formula & space group & case & method & cell volume per atom [Å3/atom] & experiment \\
\hline
Pb5V3O12F & P63/m & - & r2SCAN meta-GGA & 15.9 & - \\
NaInSe2 & R-3m & - & r2SCAN meta-GGA & 24.0 & volume 23.79 Å³/atom (diffraction) \\
Mg$_7$Zn$_{24}$SnO$_{32}$ & P1, #1 & - & r²SCANh & 11.9 & - \\
Bi$_7$ScGe$_6$O$_{24}$ & R3, #146 & - & r²SCANh & 15.0 & - \\
Bi$_3$InO$_6$ & R$\bar{3}$, #148 & NM calculation & r²SCANh & 16.5 & - \\
PrCd3P3 & P63/mmc & - & r²SCAN+rVV10 & 23.8 & volume 23.51 Å³/atom (diffraction) \\
NbMo & Pm$\bar{3}$m, #221 & - & r2SCAN meta-GGA & 16.7 & - \\
Li$_4$Sr$_3$P$_4$ & Immm, #71 & - & r2SCAN meta-GGA & 20.0 & - \\
TiIrSn & F-43m & - & r2SCAN meta-GGA & 19.6 & - \\
NdAgSn & P63mc & - & r²SCAN+rVV10 & 24.9 & - \\
Lu$_2$H$_3$As$_3$O$_9$ & Pnma, #62 & - & r2SCAN meta-GGA & 11.7 & - \\
SrGa$_2$ & P6/mmm, #191 & - & r²SCAN+rVV10 & 25.3 & - \\